Calculated properties

Task: estimate the MACE-MPA-0 (machine-learned potential) result for Mg₄S₂SeTe (#156) (-1% biaxial strain in the (0001) plane).
Answer: cell volume per atom 26.6 Å^3/atom

Task: estimate the r2SCAN+rVV10 result for BaNiPdP₄ (#119).
Answer: E_form -0.75 eV atom⁻¹

Q: What does TM give for ordered Al₀.₅Ga₀.₅Te (#8) (-1.5% biaxial strain in the (001) plane) (remark: doubtful)?
A: The electron effective mass m* is 0.28 m0.

Task: estimate the PBEsol result for MgAgCl3 (P-31m).
Answer: lowest zone-center optical phonon frequency (negative if imaginary) 33.92 cm⁻¹

Q: What does r2SCAN+D3(BJ) give for neon (#229) (+2% biaxial strain in the (001) plane) (remark: doubtful: two programs disagree under rVV10)?
A: The orientationally averaged effective hole mass (harmonic average) is 6.641 m0.

Task: estimate the vdW-DF result for Pb₂Hg₂S₃Te (#160).
Answer: calculated band-gap energy 0.41 eV

Task: estimate the PBEsol result for CeCoNiBi2 (P4/nmm).
Answer: cell volume per atom 20.4 Å^3/atom

Q: What does rev-vdW-DF2 give for ordered GaSb₀.₂₅As₀.₇₅ (#8) (+3% uniaxial strain along [001], other dimensions held)?
A: The calculated band-gap energy is 0.00 eV.
Experimentally, GaSb0.25As0.75 (alloy, F-43m) has a band gap of 1.08 eV (film, 300 K, photoemission).

Q: What does r²SCAN give for IrGe₄ (#152) (-4.5% biaxial strain in the (0001) plane)?
A: The unit-cell parameter a is 5.955 Å, the c-axis lattice parameter is 8.032 Å, the crystallographic density D_x is 9.751 g/cc, the mean nearest-neighbour (NN) spacing is 2.502 Å, the distance from iridium to the closest atom in its first coordination shell is 2.480 Å and the maximum distance from Ir to its first-shell neighbors is 2.555 Å.
Experiment gives unstrained IrGe4 (hexagonal, P3121) a = 6.211, c = 7.77 Å.

Q: What does r2SCAN+D3(BJ) give for ScPt₅Sb (#123) (at 1.5 GPa)?
A: The cell volume per atom is 16.9 Å^3/atom.

Task: estimate the r²SCAN result for FeSe₂I (#12).
Answer: density of electronic states g(E) within roughly 0.4 eV on either side of the Fermi level 0.612 states/eV per atom and max. atomic spin moment m_s 1.710 μB

Q: What does HSE03 give for Mo₂Co₅Rh (#38) (+2% biaxial strain in the (010) plane)?
A: The density of electronic states g(E) within roughly 0.2 eV on either side of the Fermi level is 0.587 states/eV per atom, the near-E_F spin polarization is 19.65 % and the max. atomic spin moment m_s is 1.745 μB.

Task: estimate the LDA result for TiNbO₄ (#119) (+6.75% shear strain between [100] and [001]).
Answer: calculated band-gap energy 0.00 eV

Q: What does PET-MAD-S 1.6 (machine-learned potential) give for Ta₃W₂Mo (#65)?
A: The G_VRH is 61.01 GPa, the polycrystalline Young's modulus (Hill) is 164.6 GPa, the Poisson's ratio (Hill) is 0.349, the polycrystalline longitudinal sound velocity is 3.986 km s⁻¹, the S-wave velocity of the polycrystalline material is 1.921 km s⁻¹ and the Debye temperature derived from elastic moduli is 250.8 K.

Task: estimate the PBEsol result for Mo₂VSi₂ (#127) (+2.4% biaxial strain in the (001) plane, other dimensions held).
Answer: calculated band-gap energy 0.00 eV

Task: estimate the PBEsol result for Ca₂OsBiO₆ (#148) (-1% biaxial strain in the (0001) plane).
Answer: max. atomic spin moment m_s 1.918 μB, strain energy per atom -0.057 meV per atom and mean in-plane stress (negative in compression) -2.753 GPa

Q: What does PBEsol give for MnRhPdGa (#216)?
A: The magnetic moment is 1.08 μB/atom.

Q: What does rVV10 give for Pt₂VS₆ (#12)?
A: The average of the 6 shortest interatomic distances from the V site is 2.421 Å.

Task: estimate the GW (G0W0 from r2SCAN) result for ZnAl2O4 spinel (Fd-3m) (+1.2% biaxial strain in the (111) plane).
Answer: calculated band-gap energy 6.60 eV

Q: What does MGGAC give for TiW2Mn (P4/nmm) (+2.4% biaxial strain in the (001) plane, other dimensions held)?
A: The 589 nm reflectivity is 55.14 %, the refractive index at a wavelength of 589 nm is 4.158, the extinction coefficient k at 589 nm is 3.236, the refractive index at a wavelength of 193 nm is 1.116 and the extinction coefficient k at 193 nm is 2.954.

Q: What does vdW-DF3-opt2 give for L12 Ag₃In?
A: The lowest zone-center optical phonon frequency (negative if imaginary) is 90.80 cm⁻¹.

Task: estimate the evGW0@r2SCAN result for InGaB₂As₄ (#1) (+0.75% biaxial strain in the (001) plane).
Answer: calculated lowest direct bandgap 0.541 eV

Q: What does HSE06 give for MgAlNO (#26)?
A: The crystallographic density D_x is 3.048 g/cc, the mean nearest-neighbour (NN) spacing is 1.881 Å, the unit-cell parameter a is 3.185 Å, the b-axis lattice constant is 5.647 Å, the c-axis lattice parameter is 4.925 Å and the average of the 4 shortest interatomic distances from the Mg site is 2.044 Å.

Task: estimate the r²SCAN result for NbV₃Ge₈ (#71).
Answer: density of electronic states g(E) within roughly 0.4 eV on either side of the Fermi level 0.418 states/eV per atom

Q: What does LAK give for YSc₂In₂N₅ (#160)?
A: The cell volume per atom is 12.9 Å^3/atom.

Task: estimate the PBEsol result for LiAgPb₂Te₂F₂ (#115).
Answer: E_form -1.15 eV atom⁻¹

Task: estimate the PET-MAD-S 1.6 (machine-learned potential) result for Ca4Au3Sb (I4/mmm).
Answer: cell volume per atom 24.9 Å^3/atom

Q: What does r²SCAN give for H₆InGaN₂F₆ (#8) (-2% biaxial strain in the (001) plane) (remark: doubtful)?
A: The orientationally averaged effective hole mass (harmonic average) is 4.005 m0.

Q: What does r²SCAN give for CuGeSiP₃ (#8)?
A: The density of electronic states g(E) within roughly 0.4 eV on either side of the Fermi level is 0.168 states/eV per atom.

Q: What does revTPSS give for NiZn2Ga (P63/mmc)?
A: The density of electronic states g(E) within roughly 0.2 eV on either side of the Fermi level is 0.259 states/eV per atom.

Task: estimate the PBEsol result for Cs₂CuTe₂ (#12).
Answer: cell volume per atom 37.0 Å^3/atom

Task: estimate the SevenNet-l3i5 (machine-learned potential) result for BaAg₂As₂ (#139) (at 2 GPa).
Answer: cell volume per atom 23.4 Å^3/atom
When BaAg2As2 (I4/mmm) at ambient pressure is measured, the volume is 23.02 Å³/atom (295 K, diffraction).